Calculated properties

## CoYGe$_{2}$ in #63
r²SCAN results
mean atomic volume: 17.5 Å3/atom

## LaLi$_{2}$As in #63
r²SCAN results
mean atomic volume: 27.4 Å3/atom

## ZrGeSb in #129
r²SCAN results
mean atomic volume: 21.2 Å3/atom

## RbScHfO4 in P-1
HSE06 results
mean atomic volume: 17.0 Å3/atom

## RuScCa$_{2}$O$_{6}$ in #1
r²SCAN results
mean atomic volume: 11.9 Å3/atom

## calcium metagermanate (CaGeO$_{3}$) in #140
r²SCAN results
mean atomic volume: 10.3 Å3/atom
measured: CaGeO3 (Pnma): volume = 10.32 Å³/atom (diffraction)

## NiAs-type magnesium telluride in #194
r2SCAN+rVV10 results
mean atomic volume: 26.0 Å3/atom
measured: MgTe (P63mc): volume = 32.42 Å³/atom (diffraction)

## AlHfPt$_{2}$ in #194
r²SCAN results
mean atomic volume: 17.6 Å3/atom

## Al$_{3}$CuY in #107
r²SCAN results
mean atomic volume: 18.1 Å3/atom

## Be$_{2}$Rb$_{2}$O$_{3}$ in #64
r2SCAN+rVV10 results
mean atomic volume: 15.0 Å3/atom

## YbNaCs$_{2}$Cl$_{6}$ in #225
r²SCAN results
mean atomic volume: 30.5 Å3/atom

## GdPtSb in F-43m
r²SCAN results
mean atomic volume: 24.3 Å3/atom

## OsSiSe in #14
r²SCAN results
mean atomic volume: 16.7 Å3/atom

## ThIrPtB in P3212
r²SCAN results
mean atomic volume: 17.2 Å3/atom

## PtSiS in #61
r²SCAN results
mean atomic volume: 16.6 Å3/atom

## Cu$_{5}$LuS$_{4}$ in #12
r²SCAN results
mean atomic volume: 16.6 Å3/atom

## Al$_{2}$Li$_{2}$SeSCl$_{4}$ in #3
r2SCAN+rVV10 results
mean atomic volume: 23.6 Å3/atom

## AgCuY$_{2}$Sb$_{4}$ in #121, no spin
r²SCAN results
mean atomic volume: 24.5 Å3/atom

## KAsTe$_{2}$ in #15
r²SCAN results
mean atomic volume: 39.3 Å3/atom

## Al$_{2}$Au$_{2}$U in #12
r²SCAN results
mean atomic volume: 21.4 Å3/atom

## NbMn$_{2}$La$_{3}$O$_{9}$ in #164
r2SCAN+U results
mean atomic volume: 13.4 Å3/atom

## Eu2Pd4Pt2B in Imm2
r²SCAN results
mean atomic volume: 16.7 Å3/atom

## HgNp in #123
PBE results
mean atomic volume: 23.9 Å3/atom

## CsSbS$_{2}$ in #60
r2SCAN+rVV10 results
mean atomic volume: 35.2 Å3/atom
measured: CsSbS2 (P21/c): volume = 32.64 Å³/atom (diffraction)

## Sc3Ir3Si2B in P-62m
r²SCAN results
mean atomic volume: 14.7 Å3/atom

## HgSO4 in C2/c
r2SCANh results
mean atomic volume: 13.2 Å3/atom
measured: HgSO4 (Pmn21): volume = 12.65 Å³/atom (diffraction)

## ZnTl$_{2}$Br$_{4}$ in #72
r2SCAN+rVV10 results
mean atomic volume: 30.9 Å3/atom

## LiMgH$_{6}$B in #2
r²SCAN results
mean atomic volume: 9.2 Å3/atom

## Bi$_{4}$PbTe$_{7}$ in #164
r2SCAN+rVV10 results
mean atomic volume: 34.8 Å3/atom

## RbSbAsF$_{7}$ in #2
r2SCAN+D3 results
mean atomic volume: 17.1 Å3/atom

## rhombohedral Mn₂TiTcO₆ in R-3, no. 148
r2SCAN+U results
mean atomic volume: 11.1 Å3/atom

## CrO in P4/mbm
r2SCAN+U results
mean atomic volume: 11.1 Å3/atom